First-principles data

Within LDA, GaAl5AsP5 [Cm] (remark: doubtful: it includes the strain energy of another functional's geometry) is found to have an enthalpy of mixing ΔH_mix from the C2/m end members GaAl5As6 and GaAl5P6 of 5.631 meV atom⁻¹.

In experiments on LiNbO3 (R3c), the volume is 10.62 Å³/atom (300 K, diffraction). Within MACE-MPA-0 (machine-learned potential), rhombohedral LiNbO3 [R3c] is found to have a volume of 11.2 Å³ per atom.

Neutral H in an interstitial position in trigonal Mo1 Se2 Te2 W1 [P3m1] (24 atoms per supercell) was studied in rev-vdW-DF2, where its maximum host-atom displacement Δr_max equals 0.057 Å.

Within rev-vdW-DF2, PbZrTe3 [R3m] is found to have a DOS within ~0.4 eV of EF of 0.358 states/eV per atom.

An O-on-N substitution in tetragonal C1 N1 Ti4 [I-4m2] (1-in-5 replacement) was studied in AM05, where its DOS within ~0.4 eV of EF equals 0.551 states/eV per atom.

a rhombohedral Co1 Pd1(10-10) slab [R-3m] (4.6 Å thick) was studied in PBE, where its net spin moment equals 1.14 Bohr magnetons per atom.

a cubic Mo1 O2(001) slab [Fd-3m] (8.1 Å thick) was studied in r2SCAN, where its surface energy γ equals -0.23 J m⁻².

Within r2SCAN, the neutral Mo vacancy in rhombohedral Al5 Mo1 [R-3c] (48 atoms per supercell) is found to have a mean radial displacement of the defect's first coordination shell (positive outward) of -0.001 Å and a maximum host-atom displacement Δr_max of 0.081 Å.

In the lab, TiO2 (rutile, P42/mnm) shows an electron affinity of 4 eV. The (110) facet of rutile (TiO2) (16.2 Å thick) was studied in LDA, where its conduction band minimum below the vacuum level equals 6.03 eV.

The neutral Ge vacancy (site 3 of 9) in monoclinic Ge9 Sn1 [Cm] (Sn-rich case, periodic cell with 30 atoms) was studied in MACE-MPA-0 (machine-learned potential), where its energy of formation equals 0.54 eV.

As measured, SrO (Fm-3m) has a = 5.16 Å (cubic) and a density of 5.009 g/cm³ (298 K). Within PBEsol, rock-salt SrO [Fm-3m] is found to have a unit-cell parameter a of 5.133 Å, a density ρ of 5.089 g/cm3, an average nearest-neighbor distance of 2.566 Å and a minimum interatomic distance of 2.566 Å.

hexagonal N3 Ta2 V1 [P-62m] was studied in SevenNet-0 (machine-learned potential), where its C11 equals 213.3 GPa, its C12 equals 312.4 GPa, its C13 equals 186.4 GPa, its C33 equals 460.1 GPa and its C44 equals 57.25 GPa.

Within PBE+D3(BJ), tetragonal Al3 As2 Bi1 [I-4m2] is found to have a theoretical band gap of 0.59 eV.

Within PET-OMAD-S (machine-learned potential), the neutral Al vacancy (next to 4 Al and 2 Au) in monoclinic Ag1 Al6 Au1 Hf4 [C2/m] (relative to the pure elements, supercell of 36 atoms) is found to have an energy of formation of 2.09 eV.

The neutral Te vacancy (site 6 of 6) in trigonal Cd3 Mg1 Te6 Zn2 [P3m1] (relative to the pure elements, supercell of 36 atoms) was studied in r2SCAN (remark: doubtful: it includes the strain energy of another functional's geometry), where its energy of formation equals 3.11 eV.

a rhombohedral Ag1 Au1 I2(11-20) slab [R3m] (6.8 Å thick) was studied in PBE0@PBE (remark: doubtful: the cells may differ in a second way, such as a distortion that only some of them made, so their differences needn't come from the stated change), where its ionisation energy equals 6.59 eV.